Simulation summary

When CdO (F-43m) (-1.5% biaxial strain in the (001) plane) is calculated with LDA, the volume is 16 Å³/atom. Measurements on unstrained CdO (Fm-3m) find a volume of 12.95 Å³/atom (diffraction). When RuNi2Cu2 (C2/m) (-1.5% biaxial strain in the (100) plane) is calculated with CHGNet 0.3.0 (machine-learned potential), the volume is 12 Å³/atom. We ran PBE on Ca4PSbO (I4mm) (+0.8% biaxial strain in the (001) plane) and found that its volume is 25 Å³/atom. We ran PET-OMat-S (machine-learned potential) on B6P (R-3m, no. 166) and found that its volume is 9 Å³/atom. We ran PBE on NiCuAl (F-43m) and found that its volume is 14 Å³/atom. When Ta2NbP3 (Amm2) is calculated with PBEsol, the volume is 16 Å³/atom. We ran PET-MAD-S 1.6 (machine-learned potential) on Pt2IrNiSi4 (Pm) and found that its volume is 14 Å³/atom. When Ni8Ge3Si (Pmm2, no. 25) (-0.75% uniaxial strain along [010]) is calculated with PBEsol, the volume is 11 Å³/atom. We ran rigid-ion Morse (force field) on BaSrZr2O6 (Amm2, no. 38) (-1.5% biaxial strain in the (010) plane) (remark: doubtful) and found that its volume is 14 Å³/atom. We ran PET-OMAD-S (machine-learned potential) on ilmenite-type ZnGeO3 (R-3, no. 148) (+0.5% biaxial strain in the (10-10) plane) and found that its volume is 10 Å³/atom. We ran PBEsol on CoPt (Pm-3m, no. 221) and found that its volume is 13 Å³/atom. Measurements on CoPt (P4/mmm) find a volume of 13.34 Å³/atom (diffraction). When InGaO3 (I4/mcm) (at 7.5 GPa) is calculated with PBEsol, the volume is 10 Å³/atom. In the lab, InGaO3 (P63/mmc) at ambient pressure shows a volume of 11.42 Å³/atom (diffraction). We ran PBE on Hf2MoCN2 (P3m1, no. 156) and found that its volume is 11 Å³/atom. When Zn3PbSn2P6 (P-4m2) (-1.2% biaxial strain in the (100) plane) is calculated with PBE, the volume is 23 Å³/atom. When LiCdF3 (Pm-3m, no. 221) is calculated with PBE, the volume is 10 Å³/atom. When Ag5CuSn2 (Pmm2, no. 25) is calculated with PBE, the volume is 19 Å³/atom. When Ru2Nb3N5 (R-3m, no. 166) (at 12 GPa) is calculated with PBE, the volume is 10 Å³/atom. We ran PET-OMAD-S+D3(BJ) (machine-learned potential) on cadmoselite (CdSe) (+1% uniaxial strain along [0001]) and found that its volume is 27 Å³/atom. Measurements on unstrained CdSe (P63mc) find a volume of 28.05 Å³/atom (diffraction). When K2PdC2 (P-3m1, no. 164) is calculated with PBE, the volume is 24 Å³/atom. When Ge3SiO8 (C2/m) (-1% uniaxial strain along [001]) is calculated with LAK, the volume is 9 Å³/atom. When CuInSn (P3m1) is calculated with r²SCAN, the volume is 21 Å³/atom. When Ti2SnSiO8 (Pmmm, no. 47) (at 4 GPa) is calculated with SevenNet-0 (machine-learned potential), the volume is 10 Å³/atom. When TaC (P6_3mc, no. 186) is calculated with PET-OMAD-S (machine-learned potential), the volume is 14 Å³/atom. Experiment gives TaC (Fm-3m) a volume of 11.04 Å³/atom (diffraction). When IrCu (P-6m2, no. 187) is calculated with PBE, the volume is 14 Å³/atom. We ran rev-vdW-DF2 on PbSnCTe (R3m) (+1% uniaxial strain along [11-20]) and found that its volume is 25 Å³/atom. When Sr3IrCrO6 (R-3c) is calculated with PBE+U, the volume is 14 Å³/atom. We ran PET-MAD-S 1.6 (machine-learned potential) on In3Ga3Al2N8 (Cm, no. 8) (+1.5% biaxial strain in the (100) plane) and found that its volume is 13 Å³/atom. We ran LDA on MgCd2ZnO4 (P3m1, no. 156) and found that its volume is 13 Å³/atom. We ran rev-vdW-DF2 on NbW2MoTe8 (Pmm2, no. 25) and found that its volume is 26 Å³/atom. When pyrite-type MgTe2 (-1.5% biaxial strain in the (111) plane) is calculated with PBE, the volume is 29 Å³/atom. Measurements on unstrained MgTe2 (Pa-3) find a volume of 28.89 Å³/atom (diffraction). When LiMgF3 (Pm-3m, no. 221) is calculated with PBE+D3(BJ), the volume is 12 Å³/atom. When Fe6GeSi (P4/mmm) (+2% biaxial strain in the (001) plane) is calculated with PBEsol, the volume is 11 Å³/atom.